{"formula": "Mo-Cr compound Mo8Cr", "sg": "I4/mmm", "case": "biaxially strained by -1% in the (001) plane", "xc": "r2SCAN", "N(E) within ~0.2 eV of E_F [states/eV per atom]": 0.568, "energy relative to the unstrained structure [meV per atom]": 5.517, "mean biaxial stress (tension positive) [GPa]": -5.950}
{"formula": "B11 TiAu", "xc": "r2SCAN", "volume [Å³ per atom]": 16.9, "experiment": "TiAu (Pm-3m): volume 17.23 Å³/atom (diffraction)"}
{"formula": "barium molybdenum oxide (BaMo2O4)", "sg": "Imma", "xc": "PBEsol", "formation energy [eV/atom]": -1.83}
{"formula": "copper thallium aluminum selenide (Cu2TlAlSe4)", "sg": "I-42m", "xc": "PBEsol", "formation energy [eV/atom]": -0.40}